Computed values

formula & symmetry & case & functional & remark & result & expt. \\
\hline
trigonal ZrTiGeS$_{6}$ & P3m1 & - & rVV10 & doubtful: the gap is so narrow that the bands may be crossed or inverted & theoretical E$_{g}$^dir 0.508 eV & - \\
trigonal Sr$_{3}$SSe$_{2}$ & P$\bar{3}$m1 & at 1 GPa & DFT (r2SCAN) & - & static relative permittivity 10.2 & - \\
monoclinic ordered Hg$_{0.75}$Zn$_{0.25}$Te & Pm & -2.4% axial strain in the [100] direction & DFT (PBEsol) & without LO-TO splitting & highest optical phonon frequency at Γ 177 1/cm & - \\
VSnS3Te & P3m1 & - & r2SCAN+D3(BJ) & - & mean atomic volume 22.0 Å^3/atom & - \\
hexagonal LaAgO$_{2}$ & P6$_{3}$/mmc & - & DFT (r2SCAN) & - & softest optical mode frequency at q = 0 (negative if unstable) 24.35 1/cm; relative permittivity ε$_{r}$ (electronic contribution, averaged over directions) 4.474; long-wavelength refractive index n$_{∞}$ averaged over polarisation directions 2.115; signed birefringence (n$_{ε}$ − n$_{ω}$) -0.057 & - \\
trigonal K$_{3}$YNb$_{2}$O$_{8}$ & P$\bar{3}$m1 & - & r2SCAN+D3(BJ)-ATM & - & softest optical mode frequency at q = 0 (negative if unstable) -30.85 1/cm; relative permittivity ε$_{r}$ (electronic contribution, averaged over directions) 3.083; long-wavelength refractive index n$_{∞}$ averaged over polarisation directions 1.756; signed birefringence (n$_{ε}$ − n$_{ω}$) 0.038 & - \\
MgCdTe2 & I-42d & - & DFT (PBEsol) & without LO-TO splitting & highest optical phonon frequency at Γ 256 1/cm & - \\
orthorhombic YScB$_{4}$ & Pmma & 2/2 SL & DFT (r2SCAN) & - & density of electronic states g(E) within roughly 0.4 eV on either side of the Fermi level 0.297 states/eV per atom & - \\
monoclinic ordered Mg$_{0.2}$Zn$_{0.8}$Se$_{0.6}$Te$_{0.4}$ & Cm & -1% (001) biaxial strain & DFT (PBEsol) & without LO-TO splitting & highest optical phonon frequency at Γ 296 1/cm & - \\
hexagonal KBeSb & P$\bar{6}$m2 & - & DFT (r2SCAN) & - & mean atomic volume 27.9 Å^3/atom & - \\
tetragonal Hf$_{2}$MoRu & P4/mmm & - & vdW-DF2 & - & mean atomic volume 18.7 Å^3/atom & - \\
hexagonal ordered AgIn$_{0.5}$Ga$_{0.5}$O$_{2}$ & P$\bar{6}$m2 & - & PET-MAD-S 1.6 (machine-learned potential) & without LO-TO splitting & highest optical phonon frequency at Γ 657 1/cm & - \\
cubic MnCo$_{3}$ & Pm$\bar{3}$m & - & WC & - & net magnetization 1.63 μB/atom & Co0.75Mn0.25 (alloy, Fm-3m): saturation moment per atom = 0.5 μB (magnetisation) \\
orthorhombic ScInAuAl & Pmmm & in the ScInGaAl lattice & DFT (PBEsol) & without LO-TO splitting & highest optical phonon frequency at Γ 286 1/cm & - \\
CaBi2ZrO6 & R3 & at 1.5 GPa & r2SCAN+D3(BJ) & without LO-TO splitting & highest optical phonon frequency at Γ 659 1/cm & - \\
1T-silicon ditelluride & - & uniaxial strain ∥ [11$\bar{2}$0]: +2%, transverse dimensions constant & HSE06+D3(BJ) & without LO-TO splitting & highest optical phonon frequency at Γ 364 1/cm & - \\
tetragonal AgLiHgSiS$_{4}$ & I$\bar{4}$ & - & DFT (r2SCAN) & - & mean atomic volume 21.5 Å^3/atom & - \\
cubic NaAgS & F$\bar{4}$3m & - & mBEEF & - & harmonic mean of the directional hole effective masses 0.426 mₑ & - \\
orthorhombic TiAgB & Cmcm & +2.4% (100) biaxial strain & SCAN & - & density of electronic states g(E) within roughly 0.2 eV on either side of the Fermi level 0.437 states/eV per atom & - \\
monoclinic GaAlNAs & Cc & - & PET-OMat-S (machine-learned potential) & without LO-TO splitting & highest optical phonon frequency at Γ 622 1/cm & - \\
monoclinic ordered Ba$_{0.25}$Sr$_{0.5}$Ca$_{0.25}$Se$_{0.75}$S$_{0.25}$ & Pm & - & DFT (r2SCAN) & - & mean atomic volume 30.4 Å^3/atom & - \\
orthorhombic HfMoB$_{4}$ & Immm & - & BEEF-vdW & - & density of electronic states g(E) within roughly 0.2 eV on either side of the Fermi level 0.272 states/eV per atom & - \\
CdSe & Fm-3m & +1% biaxial strain in the (001) plane & DFT (r2SCAN) & - & mean atomic volume 23.3 Å^3/atom & unstrained CdSe (P63mc): volume = 28.05 Å³/atom (diffraction) \\
TiMo2Se6 & P3m1 & -1% biaxial strain in the (0001) plane & rVV10 & without LO-TO splitting & highest optical phonon frequency at Γ 324 1/cm & - \\